DFT results

| formula | symmetry | measured | method | lattice parameter a [Å] | lattice constant b [Å] | length of lattice vector c [Å] |
|---|---|---|---|---|---|---|
| BaMgO7Te2 | Ama2, orthorhombic | a = 5.558, b = 15.215, c = 7.307 Å (296 K, diffraction, on the paper's own axes) | r2SCAN meta-GGA | 5.578 | 15.28 | 7.323 |